Computed values

formula & symmetry & system & method & remark & result & experimental value \\
\hline
KYTe$_{2}$ (potassium yttrium telluride) & P$\bar{3}$m1 & - & AM05 & - & calculated band gap 1.27 eV & - \\
Cu3AgCl4 & I-42m & - & HSE06 & - & unit-cell parameter a 5.611 angstrom; lattice parameter c 11.11 angstrom; density 4.181 g/cc; avg. NN distance r$_{NN}$ 2.393 angstrom; distance from copper to the closest atom in its first coordination shell 2.360 angstrom; longest center-to-vertex distance in the Cu coordination polyhedron 2.371 angstrom & - \\
AlClI$_{2}$ & P1 & - & HSE06+D3(BJ) & - & formation energy -1.26 eV atom⁻¹ & - \\
CaAu2P4 & I4/mmm & - & HSE06 & - & density of states N(E) averaged over approximately E$_{F}$ ± 0.2 eV 0.221 states/eV per atom & - \\
Sc-Cu-Zn compound Sc$_{3}$Cu$_{2}$Zn & P4/mmm & ε_[110] = -0.5%, uniaxial & PBEsol & - & V/N 17.0 Å³/atom & - \\
Hf-Au-Ga compound HfAuGa & F$\bar{4}$3m & under biaxial strain of +3% in the (001) plane & PBEsol & - & strain energy 17.34 meV/atom; average in-plane stress (tensile positive) 4.762 GPa & - \\
AsGa$_{2}$InN$_{2}$ & P3m1 & under biaxial strain of +2.4% in the (10$\bar{1}$0) plane & PBEsol & - & density of states N(E) averaged over approximately E$_{F}$ ± 0.2 eV 0.112 states/eV per atom; strain energy 10.49 meV/atom; average in-plane stress (tensile positive) 4.284 GPa & - \\
HfTaN (hafnium tantalum nitride) & Cmmm & - & r2SCAN & - & density 14.39 g/cc; avg. NN distance r$_{NN}$ 2.151 angstrom; unit-cell parameter a 7.191 angstrom; unit-cell edge length b 7.586 angstrom; lattice parameter c 3.160 angstrom; ⟨d$_{NN}$⟩ (Ta site, 3-fold coordination) 2.149 angstrom & - \\
CdSe & Cmc21 & - & PET-OMAD-S (machine-learned potential) & - & G$_{VRH}$ 14.21 GPa; E$_{VRH}$ 39.01 GPa; ν$_{VRH}$ 0.373; v$_{L}$ (polycrystal) 3.528 km s⁻¹; S-wave velocity of the polycrystalline material 1.587 km s⁻¹; θ$_{D}$ from the mean sound velocity 175.1 K & CdSe (P63mc): shear modulus = 15.3 GPa, Young's modulus = 50 GPa, Poisson's ratio = 0.37, longitudinal speed of sound = 3.68 km/s (polycrystal, 295 K, ultrasonic pulse-echo), Debye temperature = 181 K; CdSe (hexagonal, class 6mm, P63mc): transverse speed of sound = 1540 m/s (piezoelectrically stiffened shear mode v4D) \\
Ag6BiSb & Pmm2 & - & r2SCAN & - & formation energy 0.07 eV atom⁻¹ & - \\
TaV$_{5}$C$_{3}$ (tantalum vanadium carbide) & R3 & at the lattice parameters of TaNb$_{5}$C$_{3}$ & HSE06 & - & density of states N(E) averaged over approximately E$_{F}$ ± 0.2 eV 0.506 states/eV per atom & - \\
ScInF4 & C2/c & - & PBEsol & - & V/N 16.1 Å³/atom & - \\
ordered Mg$_{0.4}$Cd$_{0.4}$Hg$_{0.2}$Se$_{0.2}$Te$_{0.8}$ & Cm & - & PET-OMAD-S (machine-learned potential) & - & V/N 32.6 Å³/atom & - \\
Hg3Zn4Se7 & R3 & on the lattice of Cd3Zn4Se7 & PET-OMat-S (machine-learned potential) & without LO-TO splitting & top zone-centre optical mode 203 1/cm & - \\
3R-WS2 & R3m & - & HSEsol & - & calculated smallest direct gap 2.420 eV & smallest direct gap = 2.06 eV (3R, 77 K, A exciton transition energy, exciton binding not added) \\
GeSi2 & I-4m2 & -3% biaxial strain in the (001) plane & LDA & - & strain energy 19.85 meV/atom; average in-plane stress (tensile positive) -5.333 GPa & - \\